Simulation summary

| formula | symmetry | system | lab value | method | remark | result |
|---|---|---|---|---|---|---|
| vanadium oxydifluoride | Imm2, no. 44 | all spins aligned parallel | - | r²SCAN+D3(BJ) | - | maximum spin magnetic moment on a single atom 1.062 μB |
| HfScAl | P6<sub>3</sub>/mmc, no. 194 | - | - | PBEsol | - | stiffness matrix element C33 162.5 GPa; stiffness matrix element C44 51.44 GPa; Poisson's ratio from the Hill-averaged bulk and shear moduli 0.304; v<sub>L</sub> (polycrystal) 4.631 km/s; polycrystalline shear wave velocity 2.459 km/s; θ<sub>D</sub> from elastic constants 302.1 K |
| MnPt6In | P4/mmm | - | - | PBEsol | - | density of states within about 0.2 eV of the Fermi energy 0.769 states/eV per atom; spin polarization P close to the Fermi level 15.00 %; maximum spin magnetic moment on a single atom 3.624 μB |
| Y4LaSb5 | I4/m | - | - | r2SCAN | - | density of states within about 0.2 eV of the Fermi energy 0.109 states/eV per atom |
| V2SSe3 | Pmm2 | on the lattice of Mo2SSe3 | - | rev-vdW-DF2 | - | density of states within about 0.4 eV of the Fermi energy 0.450 states/eV per atom; spin polarization P close to the Fermi level -17.28 %; maximum spin magnetic moment on a single atom 0.930 μB |
| W<sub>3</sub>Si<sub>2</sub> | P4/mbm, no. 127 | - | - | PET-OMat-S (machine-learned potential) | - | stiffness matrix element C44 128.4 GPa; Poisson's ratio from the Hill-averaged bulk and shear moduli 0.362; v<sub>L</sub> (polycrystal) 4.858 km/s; polycrystalline shear wave velocity 2.260 km/s; θ<sub>D</sub> from elastic constants 310.2 K |
| HfSnPtTe6 | P3m1 | - | - | r²SCAN+D3(BJ) | - | a 4.051 Å; cell parameter along the c axis 18.61 Å; volumetric mass density 7.900 g/cm³; mean NN distance 2.840 Å; minimum first-shell distance around Pt 2.696 Å; longest Pt bond length in the first coordination shell 2.699 Å |
| In4GaP4Sb | Imm2 | - | - | GFN1-xTB (tight binding) | without LO-TO splitting | highest phonon wavenumber at q = 0 (without LO–TO splitting) 351 cm^-1 |
| NbSbO<sub>5</sub> | P4/nmm, no. 129 | same cell size and shape as NbVO<sub>5</sub> | - | sX-LDA | - | calculated minimum vertical band gap 4.181 eV |
| Ta | Cccm | - | Ta (P-421m): volume = 18.41 Å³/atom (diffraction) | PBEsol | - | volume 18.1 Å3/atom |
| BaPdPb<sub>3</sub> | I4mm, no. 107 | - | - | PBEsol | - | K<sub>0</sub> 54 GPa |
| CO2 | P42/mnm | started as P42/mnm | - | MACE-MPA-0 (machine-learned potential) | doubtful: it includes the strain energy of another functional's geometry | heat of formation -1.47 eV atom⁻¹ |
| DyRuNi | Imma, no. 74 | - | - | PBEsol | - | calculated E<sub>gap</sub> 0.00 eV |
| Cr<sub>3</sub>Sn | Pm-3n, no. 223 | same cell size and shape as Mo<sub>3</sub>Sn | - | r2SCAN | - | K<sub>0</sub> 99 GPa |
| Ni<sub>3</sub>Ag<sub>7</sub> | C2/m, no. 12 | - | - | PBEsol | doubtful: the average over energy may be far from the value at the Fermi level itself, and can even change the other way | density of states within about 0.2 eV of the Fermi energy 0.681 states/eV per atom |
| BiSb<sub>3</sub>S<sub>2</sub>Se<sub>2</sub>Te<sub>2</sub> | Pm, no. 6 | -1.2% uniaxial deformation along [100] | - | rev-vdW-DF2 | - | strain energy per atom 0.744 meV/atom; uniaxial stress σ (positive in tension) -0.669 GPa |